Calculated properties

The (11-20) face of Ga3AlN4 [R3m, no. 160] (4.7 Å thin film) was studied in HSEsol+SOC, where its calculated smallest valence-to-conduction band gap at the same k-point equals 2.463 eV. Measurements on Ga3AlN4 (alloy, P63mc) find a band gap of 3.95 eV (film, 106 nm, 300 K, spectroscopic ellipsometry). Within r2SCAN+D3(BJ), Mo2GaC MAX phase [P63/mmc] is found to have a density of states within about 0.4 eV of the Fermi energy of 0.542 states/eV per atom. Within HSE06, a neutral Ca vacancy in Ca2RhNiGe2 [P-4m2] (24-atom cell, from the pure elements) (remark: doubtful: it includes the strain energy of another functional's geometry) is found to have a formation energy of 2.1 eV. FrCuCl3 [C2/c, no. 15] was studied in PBEsol+SOC, where its largest atomic spin magnetic moment equals 0.497 Bohr magnetons and its highest atom-resolved orbital moment mL in absolute value equals 0.048 Bohr magnetons. MgLaPd2Al [P4/nmm, no. 129] was studied in PBEsol, where its lowest Γ-point phonon frequency excluding acoustic modes (imaginary reported as negative) equals 54.76 cm-1. The (10-10) face of LaPdCd [P-62m, no. 189] (13.2 Å thin film) was studied in PET-OMat-S (machine-learned potential), where its surface formation energy equals 0.9 J/m². Within r2SCAN, the (110) face of Ag4CuZn5 [P4/mmm, no. 123] (6.3 Å thin film) is found to have a mean nearest-neighbour (NN) spacing of 2.651 Å, a z_max − z_min of the slab's atomic positions of 4.292 Å and a minimum atomic pair distance r_min of 2.457 Å. A neutral Sn vacancy in Si2GeSn [I212121] (32-atom cell) was studied in r2SCAN, where its calculated gap between the highest occupied and lowest unoccupied levels equals 0.000 eV. The (10-11) surface of MgPd6Ga8 [R-3] (11.8 Å film) was studied in r2SCAN+SOC, where its work function Φ equals 4.5 eV. The (110) surface of WMoAl2 [P4mm] (4.6 Å film) was studied in PBEsol, where its work function Φ equals 4.5 eV. The (110) face of MoCo2Al [P4/mmm, no. 123] (9.5 Å thin film) was studied in r2SCAN, where its density of states within about 0.2 eV of the Fermi energy equals 0.824 states/eV per atom. Within HSE06, the (10-10) face of Fr2ThI6 [P-3m1, no. 164] (7.3 Å thin film) is found to have a surface formation energy of 0.1 J/m².